First-principles data

Task: estimate the r²SCAN result for K5Mo3O11(OH) (space group P-1).
Answer: ΔHf -2.16 eV per atom

Q: What does r²SCAN give for Ca4ZnSi3 (space group Imm2)?
A: The mean energy for a set of vacant lattice sites is 1.47 eV.

Task: estimate the HSE06 result for Ac2O3 (actinium sesquioxide) (space group Ia-3).
Answer: calculated band-gap energy 3.98 eV

Q: What does HSE06 give for Ba2AcAlO5 (space group I4/mcm)?
A: The calculated band-gap energy is 4.96 eV.

Q: What does r²SCAN give for CaLaAl3O7(110) (space group P21)?
A: The surface energy σ is 1.30 J m-2.

Q: What does PBEsol give for BaZr5TlN (space group Pmmn)?
A: The compression modulus is 47 GPa.

Task: estimate the r²SCAN result for Hf6Ta3Sn4C6 (space group P-3m1).
Answer: G-modulus 96 GPa

Task: estimate the the study of a defect (r²SCAN, against HSE06's band edges) result for interstitial hydrogen (H_i) in Ca3Ga3Ge2TaO14 (space group P321).
Answer: ΔEf of the defect at midgap under optimal growth conditions for its formation 0.03 eV

Q: What does r²SCAN give for SrBeSi(10-13) (space group P63/mmc)?
A: The work function Φ is 2.73 eV.

Task: estimate the HSE06 result for Sr3Sc4O9 (space group R3).
Answer: calculated band-gap energy 5.07 eV

Q: What does the study of a defect in DD-RSH-CAM (with r²SCAN's lattice and size correction) give for interstitial hydrogen (H_i) in Al2Ge2O7 (space group C2/c)?
A: The donor level below the CBM (DD-RSH-CAM) is 2.02 eV, the defect acceptor level above the VBM (DD-RSH-CAM) is 6.16 eV, the distance of the deepest charge transition level from the closer band edge, calculated with DD-RSH-CAM is 2.02 eV and the DD-RSH-CAM defect formation energy of the +1 hydrogen interstitial at the valence band edge (relative to gaseous H2) is -4.00 eV.

Q: What does r²SCAN give for Zn3SbTe2 (space group Cmc21)?
A: The ΔHf is -0.30 eV per atom.

Task: estimate the r²SCAN result for Bi2Ge2O7(001) (space group C2/m).
Answer: surface energy σ 0.52 J m-2

Q: What does r²SCAN give for La5Nb2O12 (space group C2/m)?
A: The net magnetic moment μ is 0.00 μB per atom.

Q: What does r²SCAN+rVV10 give for TiO2 (titanium(IV) oxide) (space group Pmmn)?
A: The ΔHf is -3.31 eV per atom.
Experimentally, TiO2 (phase not stated) has a formation enthalpy of -945.4 kJ/mol.

Q: What does r²SCAN+rVV10 give for Tl2HfO3 (space group P21)?
A: The mass per unit volume is 8.82 g/cc, the decomposition energy ΔEd (compound minus competing phases) is 130 meV atom⁻¹ and the cohesive energy per atom is 5.47 eV per atom.

Task: estimate the r²SCAN result for CsAcSiO4 (space group Pnma).
Answer: compression modulus 49 GPa

Task: estimate the r²SCAN result for YNbRu2 (space group Fm-3m).
Answer: net magnetic moment μ 0.00 μB per atom

Task: estimate the r²SCAN+rVV10 result for Cu2Cd2Zn5GeS10 (space group Pmm2).
Answer: G-modulus 29 GPa and Young's modulus 78 GPa

Task: estimate the RPBE result for LaPdIn(11-21) (space group P-62m).
Answer: RPBE Ead(CH3) 0.66 eV

Q: What does r²SCAN+rVV10 give for a neutral In vacancy in In4Se3 (space group Pnnm)?
A: The net magnetic moment of the vacancy supercell relative to the pristine supercell is 0.00 Bohr magnetons.

Q: What does r²SCAN give for HgAl2O4 (space group Fd-3m)?
A: The self-trapped hole (STH) binding energy is 0.14 eV and the hole polaron level above the VBM is 0.81 eV.

Task: estimate the r²SCAN+U result for Li2FeO3 (space group C2/m).
Answer: ΔHf -1.85 eV per atom

Q: What does a hybrid's calculation of manganese's light (HSE06 ΔSCF on r²SCAN+U's structure, scaled to measurement) give for LiMgZn2GaO5 (space group P21) (ion: Mn2+)?
A: The Mn²⁺ emission energy is 2.29 eV.

Q: What does r²SCAN give for HgSi2O4(10-13) (space group P3m1) (remark: perhaps lowered by a distortion)?
A: The surface energy σ is 1.01 J m-2.

Q: What does r²SCAN give for Si4O7Te (space group P-62c)?
A: The calculated band-gap energy is 3.28 eV.

Q: What does r²SCAN give for Cu2CdTiO4 (space group I-42m)?
A: The ΔHf is -1.56 eV per atom.

Q: What does r²SCAN give for Sc5AgPb3(10-11) (space group P63/mcm)?
A: The surface energy σ is 1.06 J m-2.

Q: What does PBEsol give for LaZr4Ru3Sn(001) (space group P4/nmm)?
A: The surface energy σ is 0.55 J m-2.

Task: estimate the r²SCAN result for SiC (carborundum) (space group Pnma).
Answer: conduction-band density of states effective mass 0.65 mₑ, hole density-of-states effective mass 1.88 mₑ, smallest splitting between the lowest and next conduction bands near the conduction band minimum 0.00 eV, electron effective mass in the lightest direction 0.29 mₑ, heaviest principal electron mass 0.50 mₑ and absolute CBM offset between spin channels 0.00 eV
In the lab, SiC (phase not stated) shows an electron mass of 0.6 m_e (mean value).

Q: What does the study of a defect in HSE06 (with r²SCAN's lattice and size correction) give for fluorine on the oxygen site (FO) in ZrSiO4 (zirconium(IV) silicate) (space group I41/amd)?
A: The HSE06 donor transition level of the dopant below the conduction-band minimum is 1.03 eV, the acceptor transition level of the defect above the valence band maximum (HSE06) is 5.41 eV and the deepest defect level from the nearest band edge (HSE06) is 1.03 eV.

Task: estimate the derived from HSE06, and from the study of doping limits (r²SCAN, against HSE06's band edges) result for ordered LiAgZnGe0.5Si0.5O4 (space group P21).
Answer: energy span from the hole-doping limit to the electron-doping limit 0.92 eV